First-principles data

Within DFT-PBEsol, Cu3TaS2Te2 (Cmm2) (at 2 GPa) is found to have a static dielectric constant κ of 9.2.
Within DFT-r2SCAN, Lu2Sc2N2O3 (Cm) is found to have a static dielectric constant κ of 19.9.
Within DFT-r2SCAN, Sc3GaAlN5 (R3m) (-3% uniaxial strain along [0001]) is found to have a static dielectric constant κ of 11.3.
Within DFT-r2SCAN, chalcopyrite CuAlSe2 (I-42d) (+1% biaxial strain in the (100) plane) is found to have a static dielectric constant κ of 8.9. When unstrained CuAlSe2 (I-42d) is measured, the static permittivity is 8.28 (in the basal plane, polarised infrared reflectivity).
CsPbSe3 (P-1) was studied in DFT-PBEsol (remark: doubtful), where its static dielectric constant κ equals 22.7.
Within AM05, cubic BAs (F-43m) (at 3 GPa) is found to have a static dielectric constant κ of 9.9.
Within PBEsol+U, CaNiF6 (R-3) is found to have a static dielectric constant κ of 6.1.
ZnMg3S3Se (R3m) (in the CdMg3S3Se lattice) was studied in DFT-r2SCAN, where its static dielectric constant κ equals 7.9.
Within DFT-PBEsol, Zr2SnGeO8 (Cmmm) is found to have a static dielectric constant κ of 21.8.
Within DFT-PBEsol, Cd2Be3S3Se2 (R3m) (remark: doubtful) is found to have a static dielectric constant κ of 9.9.
CaBi2O6 (P-31m) was studied in DFT-r2SCAN, where its static dielectric constant κ equals 11.2.
Within DFT-PBEsol, AlGaSe3 (Cc) is found to have a static dielectric constant κ of 8.3.